Simulation summary

crystal; space group; case; lab value; method; calculated smallest direct gap [eV]
VYN2; P6_3/mmc, No. 194; same cell size and shape as YNbN2; -; hybrid DFT (HSE06); 0.456
In2CN2O2; P6_3/mmc, No. 194; -; -; WC; 2.072
ZnCaAsH; R-3m, No. 166; same cell size and shape as CaZnPH; -; hybrid DFT (HSE06); 2.947
Y2Ge2O7; C2/m, No. 12; +2% biaxial strain parallel to (001); -; GW (G0W0 from r²SCAN); 6.292
SnHfS4; P3m1, No. 156; -1.5% biaxial strain parallel to (0001); -; HSE06+D3(BJ); 2.564
PbAg2Se2; P-3m1; -; -; hybrid DFT (HSE06); 1.096
ilmenite SnCdO3; R-3, No. 148; -1.2% biaxial strain parallel to (10-10); unstrained SnCdO3 (ilmenite, R-3): band gap = 3.07 eV; RS-DDH; 3.449
BaNaOH; P4/nmm, No. 129; -; -; hybrid DFT (HSE06); 3.227
As2GeO5; Cmc2_1, No. 36; -; -; DFT-PBEsol; 2.178
Cd2MgSe3; Imm2; -; -; r²SCAN+D4; 1.696
AlIn3Sb4; Pmm2, No. 25; -; -; M06-SX; 0.806
wurtzite ZnTe; -; +1.5% (10-10) biaxial strain, out-of-plane dimension fixed; ZnTe (P63mc): band gap = 2.3 eV (nanostructure, micro-photoluminescence of single nanowires at room temperature); r²SCAN+D3(BJ); 1.706
Cd3Zn2STe4; Cm; -; -; GW (G0W0 from r²SCAN); 1.747
TaLaPbSrO6; Cm, No. 8; same cell size and shape as BaSrLaTaO6; -; hybrid DFT (HSE06); 4.671
TeO2; Fdd2, No. 43; at p = 15 GPa; TeO2 (alpha-TeO2 (paratellurite), P41212) at ambient pressure: smallest direct gap = 3.79 eV (powder, diffuse reflectance spectroscopy); DFT (LDA); 3.744
Ga2AlB3N2P4; Cm; -; -; hybrid DFT (HSE06); 1.055